First-principles data

crystal & symmetry & case & functional & remark & volume [Å³/atom] & observed \\
\hline
RuPd5 & P-62m & +3% uniaxial strain along [11-20] & MACE-MPA-0 (machine-learned potential) & - & 15.3 & - \\
LaYOs4 & F-43m & - & r2SCAN & - & 18.6 & - \\
BaSr2S3 & P-3m1 & - & PET-OMAD-S (machine-learned potential) & - & 28.3 & - \\
Ca3AuAl3Si2 & P-62m & - & OFR2 & - & 20.0 & - \\
LuCuO2 & R-3m & - & N12 & - & 14.4 & - \\
ScTiMn4 & F-43m & - & PET-OMat-S (machine-learned potential) & - & 13.2 & - \\
Nb3Ir & Pm-3n & +0.5% biaxial strain in the (001) plane & vdW-DF3-opt1 & - & 17.0 & unstrained Nb3Ir (Pm-3n): volume 16.92 Å³/atom (diffraction) \\
In6N3S2O & C2/m & - & r2SCAN & - & 16.0 & - \\
Sn2BiSbSe5 & Cm & - & PET-MAD-S 1.6 (machine-learned potential) & - & 29.4 & - \\
Y2InBiO7 & Ama2 & - & PBEsol & - & 13.4 & - \\
Ba4AsCl5 & Immm & - & r2SCAN & - & 36.6 & - \\
ordered SrBr0.5Cl1.5 & P-4m2 & - & LDA & - & 27.4 & - \\
MoB3 & C2/m & - & HSE06 & - & 8.4 & - \\
Ga3BP4 & R3m & +1% axial strain in the [0001] direction & GFN1-xTB (tight binding) & - & 20.1 & - \\
Na2YCuI5Br & P1 & - & r²SCAN+D3(BJ)-ATM & - & 35.6 & - \\
Ga4PN2Sb & R3m & - & HSE06 & - & 17.3 & - \\
TiZrSb & I4mm & - & HSE06 & - & 20.2 & - \\
BaAg2Te2 & I4/mmm & - & PBEsol & - & 27.8 & - \\
Be2ZnSe3 & Cc & +3.6% biaxial strain in the (001) plane & r2SCAN & - & 20.0 & - \\
Hf2Zr2Al3 & P6/mmm & - & r2SCAN & - & 19.4 & - \\
PtNi7 & Fm-3m & - & EAM (force field) & - & 11.1 & - \\
SrZnCdF6 & P312 & - & MN15 & - & 15.2 & - \\
orthorhombic YInO3 & - & - & r2SCAN & - & 12.9 & YInO3 (P63cm): volume 13.86 Å³/atom (diffraction) \\
RuIn3 & P42/mnm & -1% biaxial strain in the (110) plane & r2SCAN & - & 22.2 & - \\
V5Mo & P2/m & - & PBEsol & doubtful: it relaxed to a cell whose proportions differ from the given one's by over 8% & 13.3 & - \\
NiSn & Pmmn & - & AM05 & - & 16.2 & NiSn (P63/mmc): volume 18.18 Å³/atom (diffraction) \\
In2Au3P5 & R3m & - & MACE-MPA-0 (machine-learned potential) & - & 23.4 & - \\
cubic ReO3 & - & P = 12 GPa & PET-OMAD-S (machine-learned potential) & - & 12.6 & ReO3 (Pm-3m) at ambient pressure: volume 13.02 Å³/atom (diffraction) \\
TaAl & P63/mmc & - & MS2 & - & 16.8 & - \\
TiO & P-6m2 & - & HISS+SOC & - & 9.4 & TiO (Fm-3m): volume 9.89 Å³/atom (diffraction) \\
Cs2SrZn2S4 & C2/m & - & PBEsol & - & 27.0 & - \\
TaW3N4 & Cmm2 & - & r2SCAN & - & 10.3 & - \\